First-principles data

Task: estimate the GGA-PBEsol result for monoclinic HfO₈Si₃ (space group C2, no. 5) (P = 9 GPa).
Answer: volume per atom 9.5 Å³/atom

Task: estimate the GGA-PBEsol result for B4N3P (space group Pmm2) (+1.2% uniaxial strain along [010]).
Answer: lattice parameter a 2.712 Å, b 5.575 Å, lattice parameter c 3.834 Å, ρ 3.330 g/cm³, mean NN distance 1.634 Å and shortest N–X distance (X in the first shell) 1.573 Å

Q: What does HSE06@PBE give for SnSi7C8 (space group Pm) (+4.5% shear strain between [010] and [001])?
A: The calculated minimum vertical band gap is 2.466 eV.

Task: estimate the WC result for a sheet of InGaS2 (remark: doubtful).
Answer: EA 4.68 eV

Q: What does vdW-DF-C09 give for Cd3Pb5O8 (space group Imm2) (remark: doubtful: it relaxed to a cell whose proportions differ from the given one's by over 8%)?
A: The volume per atom is 18.1 Å³/atom.

Q: What does GGA-PBEsol give for rhombohedral AlLa₂O₆Sc (space group R-3, no. 148) (remark: doubtful)?
A: The CBM effective mass is 2.60 mₑ.

Task: estimate the GGA-PBE result for orthorhombic ordered LiCl₀.₇₅Br₀.₂₅ (space group Cmmm, no. 65) (-2% [100] uniaxial strain).
Answer: lattice parameter a 7.264 Å, b 10.56 Å, lattice parameter c 3.715 Å, ρ 2.495 g/cm³, mean NN distance 2.586 Å and shortest Cl–X distance (X in the first shell) 2.550 Å

Q: What does SevenNet-l3i5 (machine-learned potential) give for hexagonal Na₂OsS₄ (space group P-62m, no. 189)?
A: The E_form is -0.43 eV atom⁻¹.

Q: What does PET-MAD-S 1.6+D3(BJ) (machine-learned potential) give for hexagonal MoS₄Sn (space group P-6m2, no. 187) (biaxial ε∥ = +0.75%, (0001) plane)?
A: The lowest optical phonon frequency at Γ (imaginary shown as negative) is 10.64 1/cm.

Task: estimate the r2SCAN meta-GGA result for PbFCl-type BaFI (-1.5% [110] uniaxial strain).
Answer: lowest optical phonon frequency at Γ (imaginary shown as negative) 63.70 1/cm, orientationally averaged electronic relative permittivity εr,∞ 3.467 and n_avg (long-wavelength limit, mean over directions) 1.862

Q: What does r2SCAN+rVV10 give for 1:2 ordered perovskite barium magnesium niobate?
A: The CBM effective mass is 0.79 mₑ.

Q: What does PET-OMat-S (machine-learned potential) give for monoclinic ordered PtNiSi₀.₅Ge₁.₅ (space group Pm, no. 6) (biaxial ε∥ = -1.5%, (001) plane)?
A: The volume per atom is 14.7 Å³/atom.

Task: estimate the GGA-PBE result for trigonal Ge₂InS₅Sb (space group P3m1, no. 156).
Answer: CBM effective mass 0.45 mₑ

Task: estimate the PET-OMAD-S (machine-learned potential) result for rhombohedral ordered CdSe₀.₅Te₀.₅ (space group R3m, no. 160) (remark: without LO-TO splitting).
Answer: highest phonon wavenumber at q = 0 (without LO–TO splitting) 173 1/cm

Q: What does GGA-PBEsol give for Ti2Ta2NbNi5 (space group P4/mmm)?
A: The E_form is -0.24 eV atom⁻¹.

Q: What does r2SCAN meta-GGA give for BaB6 (space group Pm-3m) (-3.6% biaxial strain in the (110) plane)?
A: The E(ε) − E(0) is 38.24 meV atom⁻¹ and the mean in-plane stress σ∥ (positive = tensile) is -15.57 GPa.

In the lab, SiO2 (amorphous) shows an electron mass of 0.5 m_e (film, tunnelling effective mass, thermally grown thin oxide, Fowler-Nordheim tunnelling).
Q: What does MS2 give for beta-quartz silica (biaxial ε∥ = +1.5%, (0001) plane)?
A: The CBM effective mass is 0.51 mₑ.

Q: What does PET-OMat-S+D3(BJ) (machine-learned potential) give for CdI2-type magnesium bromide?
A: The shear modulus (VRH average) is 12.44 GPa, the Young's modulus E in the Hill approximation is 32.12 GPa, the elastic stiffness c11 is 67.00 GPa, the elastic stiffness c12 is 19.59 GPa, the elastic stiffness c13 is 9.84 GPa and the elastic stiffness c33 is 33.86 GPa.

Q: What does PET-MAD-S 1.6 (machine-learned potential) give for orthorhombic ordered TlCl₀.₅Br₀.₅ (space group Amm2, no. 38)?
A: The volume per atom is 32.8 Å³/atom.

Task: estimate the GGA-PBEsol result for tetragonal AlAsGa₂N₄ (space group P-42m, no. 111).
Answer: ρ 5.108 g/cm³, mean NN distance 1.949 Å, lattice parameter a 4.604 Å, lattice parameter c 4.560 Å and mean As-site bond distance (CN = 4) 2.114 Å

Q: What does MACE-MPA-0 (machine-learned potential) give for monoclinic AuO₄SbZn₂ (space group P2/m, no. 10)?
A: The lowest optical phonon frequency at Γ (imaginary shown as negative) is -246.5 1/cm.

Experiment gives HfSiO4 (I41/amd) a volume of 10.73 Å³/atom (diffraction).
Q: What does GGA-PBE give for monoclinic HfSiO₄ (hafnium silicate) (space group C2/m, no. 12)?
A: The volume per atom is 11.5 Å³/atom.

Task: estimate the PET-OMat-S (machine-learned potential) result for monoclinic Co₃Ni₂Si₁₀ (space group C2/m, no. 12) (biaxial ε∥ = -4.5%, (001) plane).
Answer: volume per atom 12.4 Å³/atom

Task: estimate the GGA-PBEsol result for Li4Co3NiO8 (space group R-3m).
Answer: volume per atom 8.0 Å³/atom